Simulation summary

MgTe$_{5}$Zn$_{4}$ (space group #156) by hybrid DFT (HSE06) → lattice thermal conductivity along a at 300 K by the Boltzmann equation in HSE06 11.60 W/(m K), lattice thermal conductivity along b at 300 K by the Boltzmann equation in HSE06 11.60 W/(m K), lattice thermal conductivity along c at 300 K by the Boltzmann equation in HSE06 7.40 W/(m K), free path beyond which half of the heat is carried at 300 K by the Boltzmann equation in HSE06 246.0 nm, mean lattice thermal conductivity with one isotope of each element at 300 K by the Boltzmann equation in HSE06 10.56 W/(m K), share of the heat-carrying phonons' scattering that is by four-phonon collisions at 300 K by the Boltzmann equation in HSE06 16.0 %
CuKSe$_{2}$ (space group #113), no spin by rev-vdW-DF2 → calculated least direct gap 0.92 eV
CaGe$_{2}$Pt$_{2}$U (space group #44) by DFT (r2SCAN) → largest atomic moment 2.20 μB, magnetisation 0.00 T, size of the spin polarisation at Fermi level 0.00 %, lead of parallel spins over the best other order -25 meV per magnetic atom
AgGaY (space group #12) by DFT (r2SCAN) → density 7.02 g/cm³, energy above competing phases 29 meV/atom, cohesive energy 3.82 eV/atom, states at Fermi level 0.43 per eV per atom
AsCd$_{2}$I (space group #122) by DFT (r2SCAN) → formation energy -0.40 eV/atom
Rh3In (space group P63/mmc) by anisotropic Eliashberg theory in r²SCAN → superconducting temperature by anisotropic Eliashberg theory in r2SCAN, with any correction for spin-orbit coupling 0.0 K
Al$_{2}$SiTe (space group #12) by r²SCAN+rVV10 with independent particles and HSE06's gap, at long wavelengths → long-wave birefringence by independent particles 0.147, long-wave refractive index by independent particles 3.20
α-tantalum hemicarbide (space group #164) by DFT (r2SCAN) → resistivity times mean free path 22.0 10⁻¹⁶ Ω m², resistivity times mean free path, along the best axis 19.5 10⁻¹⁶ Ω m², resistivity times mean free path, along the worst axis 23.6 10⁻¹⁶ Ω m², spin polarisation of the current, negative for the minority spin 0.00 %
Cu$_{2}$GeS$_{2}$Te(101) slab (space group #44) by DFT (r2SCAN) (remark: may be polar) → surface energy 0.37 J/m2
cobalt sulfarsenide (space group #198) by r²SCAN+rVV10 → formation energy -0.51 eV/atom
B$_{4}$Co$_{4}$ThY (space group #123) by r²SCAN+DMFT at 600 K with a fixed double counting, paramagnetic, with an assumed rate for phonons (remark: with mostly assumed scattering) → resistivity at 600 K by DMFT 50 μΩ cm, Seebeck coefficient at 600 K by DMFT 0.0 μV/K
CRu$_{2}$SiY (space group #63) by DFT (r2SCAN) → density 7.36 g/cm³, energy above competing phases -75 meV/atom, cohesive energy 6.49 eV/atom, states at Fermi level 0.45 per eV per atom
GaO$_{4}$ScZn(111) slab (space group #95) by r²SCAN+rVV10 → surface energy 1.66 J/m2
Ac$_{2}$Ge$_{2}$Te (space group #166) by hybrid DFT (HSE06) → calculated band gap 0.00 eV
rutile germania (space group #136) by r²SCAN, at 300 K with vibrations → volume at 300 K with vibrations by r2SCAN 9.40 Å³ per atom [measured: volume 9.26 Å³/atom (diffraction)]
Al$_{4}$CdP$_{4}$Se (space group #8) by r²SCANh → magnetic moment 0.00 μB/atom
LaO$_{3}$Pd (space group #62) by isotropic Eliashberg theory in r²SCAN → superconducting temperature by isotropic Eliashberg theory in r2SCAN 9.0 K
Sc$_{3}$Se$_{2}$Si (space group #15) by phonons alone in PBEsol, at 300 K → mean free path of electrons at 300 K 10.3 nm
AlGe$_{2}$YZn (space group #156) by DFT (r2SCAN) → density 5.31 g/cm³, energy above competing phases -34 meV/atom, cohesive energy 3.91 eV/atom, states at Fermi level 0.16 per eV per atom
AgGaMgSe$_{3}$ (space group #122) by an optimally tuned hybrid with spin-orbit coupling → calculated band gap 2.45 eV
LuMoO$_{4}$ (space group #2), temperature: 300 by Boltzmann equation in r²SCAN → mean lattice thermal conductivity at 300 K by the Boltzmann equation in r2SCAN 7.77 W/(m K), lattice thermal conductivity in r2SCAN at 300 K in the worst direction 5.58 W/(m K), ratio of the best direction's lattice thermal conductivity to the worst's at 300 K by the Boltzmann equation in r2SCAN 1.76, mean width of the phonons, as a share of their frequency, at 300 K by the Boltzmann equation in r2SCAN 1.60 %, share of the lattice thermal conductivity that is tunnelling between modes at 300 K by the Boltzmann equation in r2SCAN 3.18 %
Ag$_{2}$SeSnTe$_{2}$ (space group #36) by r²SCAN+rVV10 → volume 31.1 Å³/atom
GaNb$_{6}$Pd (space group #200) by DFT (r2SCAN) → volume 17.3 Å³/atom
ThOTe (space group P4/nmm) by HSE06+D3 → calculated least direct gap 0.54 eV, density 10.09 g/cm³, energy above competing phases -113 meV/atom [measured: optical gap 1.45 eV (at an unstated temperature, by optical absorption, on a single crystal), density 9.72 g/cm³ (PbFCl type, X-ray density, X-ray diffraction)]
Cu$_{2}$MgSnTe$_{4}$ (space group #121) by Boltzmann equation in r²SCAN → share of the lattice thermal conductivity that is tunnelling between modes at 300 K by the Boltzmann equation in r2SCAN 1.20 %, ratio of the best direction's lattice thermal conductivity to the worst's at 300 K by the Boltzmann equation in r2SCAN 1.21, lattice thermal conductivity in its worst direction at 300 K by the Boltzmann equation in r2SCAN 5.32 W/(m K), mean width of the phonons, as a share of their frequency, at 300 K by the Boltzmann equation in r2SCAN 1.58 %, mean lattice thermal conductivity in r2SCAN at 300 K 6.1 W/(m K)
InTe2 (space group Cmcm) by r²SCAN+rVV10 → density 6.65 g/cm³, energy above competing phases 67 meV/atom, cohesive energy 2.84 eV/atom, states at Fermi level 0.25 per eV per atom
AuHf$_{2}$(107) slab (space group #139) by DFT (r2SCAN) → surface energy 1.93 J/m2
InSe$_{2}$Y (space group #166) by DFT (r2SCAN) → calculated Kane energy of the transition across the least direct gap 0.98 eV
CrO$_{7}$P$_{2}$ (space group #2) by r²SCAN+U → volume 13.3 Å³/atom
CdZn4Te5 (space group P3m1) by hybrid DFT (HSE06) → calculated band gap 1.78 eV
Cd$_{4}$Se$_{3}$Te (space group #121), temperature: 300 by derived from AMSET without the carriers' screening of phonons (r²SCAN's bands fitted to HSE06's, with spin-orbit coupling), and from the phonons' Boltzmann equation (r²SCAN+rVV10) → peak figure of merit with electrons at 300 K for the calculated lattice 0.0212
As$_{2}$GeTe$_{4}$ (space group #166) by r²SCAN with spin-orbit coupling → inversion energy by r2SCAN (negative if inverted) 0.30 eV